According to GGA-PBE, hexagonal Co2Si in P6_3/mmc (at 3 gigapascals) has a density of states within about 0.2 eV of the Fermi energy of 0.911 states/eV per atom.
According to rev-vdW-DF2, trigonal ordered W0.5Mo0.5Se0.5Te1.5 in P3m1 (biaxially strained by +0.5% in the (0001) plane) has an a of 3.494 Å, a cell parameter along the c axis of 13.78 Å, a ρ of 8.453 g/cm3, an avg. NN distance r_NN of 2.678 Å, a minimum first-shell distance around Se of 2.574 Å and a maximum first-shell bond length around selenium of 2.574 Å.
According to rev-vdW-DF2, GaBNAs in P3m1 has an enthalpy of formation of -0.3 eV/atom.
At the MACE-MPA-0 (machine-learned potential) level, rhombohedral ScGa3O6 in R3 shows a G_VRH of 74.68 GPa, an E_VRH of 197.0 GPa, an elastic constant C11 of 317.3 GPa, an elastic constant C12 of 155.6 GPa, an elastic constant C13 of 108.8 GPa and an elastic constant C33 of 265.7 GPa.
According to rev-vdW-DF2, trigonal SnReSe4 in P3m1 (at 1.5 gigapascals) has a net magnetization of 0.1 μ_B/atom.
At the GGA-PBEsol level, Sn2GeC in P-4m2 (+1% biaxial strain in the (001) plane) shows an average electron speed at the Fermi level of 3.645 10⁵ m/s, a strain energy per atom of 1.302 meV atom⁻¹ and an average of the two in-plane principal stresses (tension taken as positive) of 1.112 GPa.
At the PBE+U level, monoclinic RbV4O10 in C2/m shows an a of 11.74 Å, a b-axis lattice constant of 3.720 Å, a cell parameter along the c axis of 10.16 Å and a lattice angle β of the conventional cell of 100.7 °. In experiments on it, a = 11.596, b = 3.691, c = 9.723 Å (single crystal, single-crystal diffraction, on the paper's own axes).
According to GGA-PBE, LaRhSi3 in I4mm has a computed E_g of 0.0 eV. Experimentally, LaRhSi3 (I4mm) has a band gap of 0 eV (tI10 (BaNiSn3 type), a metal, no gap).
At the DFT-LDA level, tetragonal ZnFeO2 in P4/mmm shows an enthalpy of formation of -1.3 eV/atom.
According to GGA-PBEsol, monoclinic ordered Sn0.25Ge0.75Te in Cm (biaxially strained by -1.5% in the (001) plane) (remark: doubtful: this method may have relaxed the cell to another structure than the given one) has a strain energy per atom of 1.282 meV atom⁻¹ and an average of the two in-plane principal stresses (tension taken as positive) of -0.544 GPa.
At the GLLB-SC level, 2H-CuAlO2 (at 5 gigapascals) shows a computed smallest direct gap of 4.387 eV.
At the r²SCAN level, WMoPt3Al7 in P312 (-3% biaxial strain in the (11-20) plane) shows a density of states within about 0.4 eV of the Fermi energy of 0.383 states/eV per atom, a strain energy per atom of 25.82 meV atom⁻¹ and an average of the two in-plane principal stresses (tension taken as positive) of -9.353 GPa.
At the r²SCAN level, B2 PtAl in Pm-3m shows a bulk modulus K of 206 GPa.
At the GW (G0W0@PBE) level, CdI2-type ZrSe2 shows a computed E_g of 0.9 eV. In experiments on ZrSe2 (P-3m1), the band gap is 1.18 eV.
At the PET-OMAD-S (machine-learned potential) level, monoclinic AgCu2Al3O6 in C2/m (biaxially strained by -1.5% in the (001) plane) shows a cell volume per atom of 10 Å^3/atom.
According to PW91, rhombohedral MoSeTe in R3m ([1-100]–[0001] shear strain: +1.5%) has a direction-averaged hole mass m_h (harmonic mean) of 1.031 m0.